DFT results

Formula & Space group & Case & Method & Remark & Result & expt. \\
\hline
LaPd$_{2}$ & No. 191 & +1% biaxial strain in the (0001) plane & r2SCAN meta-GGA & - & density of states within about 0.2 eV of the Fermi energy 0.515 states/eV per atom; mean carrier speed at the Fermi energy 4.730 10⁵ m/s & - \\
Ge$_{3}$Si$_{3}$N$_{8}$ & No. 159 & +3% biaxial strain in the (0001) plane, other dimensions held & GGA-PBEsol & - & theoretical band-gap energy 2.78 eV & - \\
PbSnAs$_{2}$ & No. 187 & - & DFT-LDA & - & volume 28.9 Å³/atom & - \\
D022 HfAl3 & I4/mmm & - & LDA+SOC & - & density of states within about 0.2 eV of the Fermi energy 0.325 states/eV per atom; mean carrier speed at the Fermi energy 6.295 10⁵ m/s & - \\
MoSSe & No. 187 & -0.75% biaxial strain in the (0001) plane & PBE+D3(BJ) & without LO-TO splitting & highest optical phonon frequency at Γ 460 1/cm & MoSSe (P3m1): highest zone-centre phonon = 442 cm⁻¹ (film, 1 layer, 10 K, Raman) \\
Zn$_{2}$PCl & No. 187 & - & r2SCAN+D3(BJ) & - & formation energy per atom -0.40 eV/atom & - \\
Cd$_{5}$S$_{2}$Se$_{2}$Te & No. 119 & - & PET-OMAD-S+D3(BJ) (machine-learned potential) & without LO-TO splitting & highest optical phonon frequency at Γ 278 1/cm & - \\
In$_{3}$GaO$_{6}$ & No. 146 & - & PET-MAD-S 1.6+D3(BJ) (machine-learned potential) & - & volume 11.8 Å³/atom & - \\
CrAu$_{4}$ & No. 87 & +0.5% uniaxial strain along [100] & MACE-MPA-0 (machine-learned potential) & - & volume 17.6 Å³/atom & - \\
NbWReS$_{6}$ & - & 2D sheet, +1% uniaxial strain in its plane, at right angles to a shortest lattice vector & DFT-LDA & - & CBM depth below vacuum 4.73 eV & - \\
TiSnTaS$_{6}$ & - & 2D sheet, +1.2% biaxial strain in its plane & GGA-PBEsol & doubtful & WF 5.72 eV & - \\
RhCu & No. 194 & on the lattice of CoCu & GGA-PBE & - & mean nearest-neighbor separation 2.493 Å; ⟨d$_{NN}$⟩ (Rh site, 12-fold coordination) 2.531 Å & - \\
AuZnGa$_{4}$ & No. 31 & - & PBE+D4 & doubtful: it includes the strain energy of another functional's geometry & formation energy per atom -0.08 eV/atom & - \\
Gd$_{6}$Os$_{7}$Al$_{16}$ & No. 225 & - & PBE+U & - & lattice constant a 12.71 Å & - \\
PdPtSeTe & No. 25 & - & GGA-PBEsol & - & volume 23.8 Å³/atom & - \\
HP3-SiS$_{2}$ & - & - & DFT-LDA & - & volume 20.8 Å³/atom & volume = 21.34 Å³/atom (diffraction) \\